Compound; Symmetry; Case; Functional; Remark; Result; measured
K2AgAuS2; C2/m; (010) slab, 12.6 Å film; HISS; -; electron affinity (EA) 2.09 eV; -
Tl2GeF6; Fm-3m; Cl_F, 1 in 24; hybrid DFT (HSE06); -; "calculated widest DOS gap near the Fermi level E_F 5.573 eV; calculated energy of the lowest unoccupied state relative to the highest occupied state 5.573 eV"; -
YTlSeTe; P-6m2; (11-20) surface, 8.4 Å film; HSEsol; -; electron affinity (EA) 2.80 eV; -
Na2NbF6; P4_2/mnm; Sb_Nb, 1 in 4; DFT (PBEsol); -; energy of substitution 1.83 eV; -
L12 ScRh3; -; (111) slab, 9.0 Å film; optB88-vdW; -; calculated band-gap energy 0.00 eV; -
chalcopyrite CuBSe2; I-42d; Ta_Cu, 1 in 8; vdW-DF2; doubtful: it includes the strain energy of another functional's geometry; energy of substitution 3.64 eV; -
Li2CdSiO4; Pmn21; Bi substituting for Si, 1 in 4; DFT (r2SCAN); -; "a-axis lattice constant 6.620 angstrom; b lattice parameter 5.464 angstrom; cell length c 5.144 angstrom; average distance from the dopant site to its 4 nearest neighbors 2.096 angstrom; relative variation of the volume per atom 6.385 %"; -
perovskite SrIrO3; Pnma; (100) slab, 11.2 Å film; hybrid DFT (HSE06); -; calculated band-gap energy 0.00 eV; bulk SrIrO3 (Pnma): band gap 0 eV (a metal, no gap)
Cd5ZnS2Se4; Cm; Vac_Cd (q = 0) (site 3 of 5), 36-atom cell, from the pure elements; DFT (r2SCAN); -; formation enthalpy 4.04 eV; -
Ta2Cr2O11; R-3m; -; rVV10; -; calculated band-gap energy 1.83 eV; -
LaRh6Se8; R-3; N_Se (3-fold site), 1 in 16; DFT (PBEsol); -; energy of substitution 1.48 eV; -
Cr3Co; Cmcm; (001) surface, 8.0 Å film; BEEF-vdW; doubtful; net spin moment 0.57 μB/atom; -
CsIO3; R3m; Si_I, under -1.6% of biaxial strain in the (0001) plane, 25% Si; DFT (PBEsol); -; "a-axis lattice constant 6.409 angstrom; cell length c 8.113 angstrom; average distance from the dopant site to its 3 nearest neighbors 1.583 angstrom; relative variation of the volume per atom 0.614 %"; -
Ba2SmCu3O6; P4/mmm; (101) surface, 3.7 Å film; SevenNet-l3i5 (machine-learned potential); -; surface energy γ 0.74 J/m2; -
BaCu2InSe3S; Cm; -; N12; -; cell volume per atom 24.0 A^3/atom; -
Ba3Fe2AlO9; P-3m1; Sr_Ba (site 2 of 2), 1 in 9; DFT-LDA; doubtful: it includes the strain energy of another functional's geometry; energy of substitution 0.04 eV; -
pyrite-type RuS2; Pa-3; -; DFT (PBEsol); -; "a-axis lattice constant 5.580 angstrom; ρ 6.317 g/cm³; nearest-neighbor distance averaged over all atoms 2.242 angstrom; shortest interatomic contact 2.195 angstrom"; a = 5.6 Å (pyrite, 298 K, X-ray diffraction), density 6 g/cm³ (laurite, pyrite type)
Sr2Pd3Ge; R-3m; neutral Pd-on-Ge antisite, 24-atom cell; DFT (r2SCAN); -; "average outward displacement of the defect's nearest neighbors 0.073 angstrom; greatest distance moved by any host atom 0.105 angstrom"; -
CuAsF5; C2/c; -; rVV10; "not the ground state; doubtful"; hole effective mass (harmonic mean over directions) 2.459 mₑ; -
BiIn2SbTe6; Pm; two-dimensional (2D) nanosheet, 1 layer; rev-vdW-DF2; -; enthalpy of formation -0.14 eV per atom; -
Mn4FeRh7Si4; P-43m; -; DFT (PBEsol); -; cell volume per atom 12.6 A^3/atom; -
Sr2CaRuO6; Fm-3m; -; PBEsol+SOC; not the ground state; "near-Fermi-level density of states (DOS, window half-width ≈ 0.4 eV) 0.390 states/eV per atom; largest local spin magnetic moment μ_spin 1.165 μ_B; largest single-atom μ_orb (magnitude) 0.064 μ_B"; -
In2AlGa5B2P10; Cm; -; DFT (PBEsol); -; E_mix (ref. InGa3BP5 and InAl3BP5, both R3m) 1.031 meV per atom; -
W2TiMoSe8; Pmm2; Bi substituting for Se (next to 1 Mo and 2 W), 1 in 16; PET-MAD-S 1.6 (machine-learned potential); doubtful: it includes the strain energy of another functional's geometry; energy of substitution 1.96 eV; -